Calculated properties

[MACE-MPA-0 (machine-learned potential)] HfTiMoN3 [Pm]: cell volume per atom = 10.7 Å³ per atom
[PET-OMat-S+D3(BJ) (machine-learned potential)] Mg2Hg2SeS3 [Fmm2]: cell volume per atom = 24.8 Å³ per atom
[PET-OMat-S (machine-learned potential)] MoSi [P-6m2]: cell volume per atom = 14.8 Å³ per atom
[PET-OMAD-S (machine-learned potential)] Ga2Ta3 [P4/mbm]: cell volume per atom = 16.2 Å³ per atom
[SevenNet-l3i5 (machine-learned potential)] parascandolaite (KMgF3): cell volume per atom = 13.3 Å³ per atom [measured: volume 12.70 Å³/atom (diffraction)]
[PET-MAD-S 1.6+D3(BJ) (machine-learned potential)] zinc-blende AgBr: cell volume per atom = 29.8 Å³ per atom [measured: AgBr (Fm-3m): volume 24.07 Å³/atom (diffraction)]
[PBE] RhPtPb4 [I422]: cell volume per atom = 23.7 Å³ per atom
[MACE-MPA-0 (machine-learned potential)] Sc2InGaO6 [R3]: cell volume per atom = 11.8 Å³ per atom
[PET-OMat-S (machine-learned potential)] AgAuPdSn [Pmn2_1]: cell volume per atom = 18.3 Å³ per atom
[PBE] NbWMo2 [Cmm2]: cell volume per atom = 16.4 Å³ per atom
[PET-OMat-S (machine-learned potential)] AlGa2N3 [P3m1]: cell volume per atom = 11.4 Å³ per atom
[LDA] LiMg2Sn [Cm]: cell volume per atom = 20.7 Å³ per atom